DFT results

When Ga substituting for Zn (site 2 of 3) in Mg2Zn3O5 (space group R3m) (1 in 9) is calculated with BLYP (remark: doubtful: it includes the strain energy of another functional's geometry), the ΔE_sub is 0.50 eV.
When Cs3P2BrCl8 (space group C2/m) is calculated with HSE06@PBE, the calculated band gap Eg is 2.86 eV.
We ran MACE-MPA-0 (machine-learned potential) on an indium-for-silicon substitution (InSi) (site 1 of 5) in ordered WGe0.25Si1.75 (space group Amm2) (1/21 substitution) and found that its ΔE_sub is 2.87 eV.
We ran SevenNet-0 (machine-learned potential) on Ni2GeSi (space group P21/m) and found that its cell volume per atom is 12.9 Å^3/atom.
When a (100)-oriented Ni2CuSn surface (space group Ama2) (8.5 Å thick film) is calculated with PET-OMat-S (machine-learned potential), the surface formation energy is 1.20 J m⁻².
We ran DFT-PBEsol on a neutral carbon vacancy (VC) in ordered Sn0.75Si0.25C (space group P-43m) (32 atoms/cell) and found that its average nearest-neighbor outward relaxation at the defect site is -0.050 Å and its largest displacement of a host atom is 0.135 Å.
When a (010)-oriented CdHgZnTe3 surface (space group Cm) (6.9 Å thick film) is calculated with DFT-PBE, the calculated min. direct gap is 1.216 eV.
When a 2D form of ordered Mg0.5Cd0.5I2 is calculated with DFT-HSE06, the EA is 3.55 eV.
We ran MACE-MPA-0 (machine-learned potential) on the (100) surface of RhIrO4 (space group Cmmm) (9.6 Å film) and found that its surface formation energy is 1.28 J m⁻².
We ran rev-vdW-DF2 on a sheet of GeBiSbTe4 (space group R3m) (1 layer) (remark: doubtful) and found that its EA is 4.34 eV.
When a neutral oxygen interstitial (O_i) in ordered Zr0.25Ti0.75O2 (space group Pm) (24 atoms/cell) is calculated with DFT-PBEsol, the largest displacement of a host atom is 1.098 Å.
We ran DFT-PBEsol on NaBiZr2O6 (space group C2/m) and found that its conduction-band effective mass is 1.54 m0.
When rock-salt GeSe (space group Fm-3m) is calculated with r²SCAN+rVV10, the cell volume per atom is 21.7 Å^3/atom. Experiment gives GeSe (Pnma) a volume of 22.91 Å³/atom (diffraction).
We ran DFT-PBEsol on a 2D form of ordered In0.75Ga0.25Se0.75Te0.125S0.125 (remark: doubtful) and found that its IP is 5.84 eV.
We ran DFT-PBEsol on a (001)-oriented slab of Fe4Ni (thickness ~7 Å, Mn replacing the outermost Fe atoms) and found that its magnetic moment is 1.21 Bohr magnetons per atom.
When the (110) surface of B2 CoFe (space group Pm-3m) (4.0 Å film) is calculated with DFT-PBEsol, the work function φ is 4.89 eV.
When Na2NBr (space group P-6m2) is calculated with DFT-r2SCAN, the lattice constant a is 3.970 Å and the unit cell dimension c is 11.96 Å.
When ordered Sn0.4Ge0.6Se0.4Te0.4S0.2 (space group Cm) is calculated with DFT-PBEsol, the ΔHf is -0.23 eV atom⁻¹.
We ran DFT-PBEsol on WTaS3Se (space group Pm) and found that its density of states N(E) averaged over approximately EF ± 0.4 eV is 0.414 states/eV per atom.
We ran DFT-PBEsol on a (101)-oriented HfO2 surface (space group P4_2/nmc) (8.8 Å thick film) and found that its EA is 2.50 eV. Measurements on HfO2 (phase not stated) find an electron affinity of 2.5 eV.
We ran PBE+D3(BJ) on a 2D form of WSeTe (space group R3m) (1 layer thick) (remark: doubtful) and found that its IP is 5.25 eV.
When a (10-10)-oriented HfMoP surface (space group P-62m) (11.9 Å thick film) is calculated with DFT-PBEsol, the work function φ is 3.98 eV.
We ran vdW-DF-C09 on a (010)-oriented orthorhombic LaTaO4 surface (22.5 Å thick film) and found that its calculated min. direct gap is 3.372 eV.
When a (100)-oriented ordered Ga0.8Al0.2P surface (space group Imm2) (3.9 Å thick film) is calculated with DFT-PBEsol (remark: doubtful: it includes the strain energy of another functional's geometry), the surface formation energy is 0.74 J m⁻².
We ran SCAN on a neutral silicon antisite on the phosphorus site (SiP) (site 3 of 3) in a sheet of SiP (36 atoms/cell) and found that its total spin moment per cell is 1 μ_B and its maximum local spin moment is 0.226 μ_B.
We ran DFT-PBE on a 2D form of LaYTe6 (space group Amm2) (1 layer thick) and found that its density of states N(E) averaged over approximately EF ± 0.2 eV is 0.235 states/eV per atom.
When a 2D form of Bi2SeS2 (space group Pm) (1 layer thick) is calculated with PBE+D3(BJ), the cleaving energy is 0.36 J m⁻².
We ran DFT-PBE on NiIn3 (space group C2/m) and found that its density of states N(E) averaged over approximately EF ± 0.4 eV is 0.480 states/eV per atom.
We ran r²SCAN+rVV10 on a neutral nickel antisite on the sulfur site (NiS) (site 2 of 2) in NiPS3 (space group C2/m) (30 atoms/cell) and found that its total spin moment per cell is 0.001 μ_B and its maximum local spin moment is 1.357 μ_B.
When a neutral zirconium vacancy (VZr) in ordered Hf0.5Zr0.5SiO4 (space group I-4) (60 atoms/cell) is calculated with DFT-r2SCAN, the total spin moment per cell is 4 μ_B and the maximum local spin moment is 0.408 μ_B.
When As substituting for Se (next to 3 Sb) in a sheet of BiSbSe3 (1 in 21) is calculated with DFT-PBEsol, the lattice constant a is 4.042 Å, the distance between the outermost atomic planes is 7.062 Å, the mean dopant–neighbour distance over the 3 closest atoms is 2.732 Å and the per-atom area change ΔA/A0 is -0.660 %.
We ran DFT-PBEsol on a chlorine-for-sulfur substitution (ClS) (next to 2 Hf and 1 Sn) in a sheet of HfSnS4 (doped with 12.5% chlorine) and found that its distance between the outermost atomic planes is 3.066 Å, its mean dopant–neighbour distance over the 3 closest atoms is 2.732 Å and its per-atom area change ΔA/A0 is 2.923 %.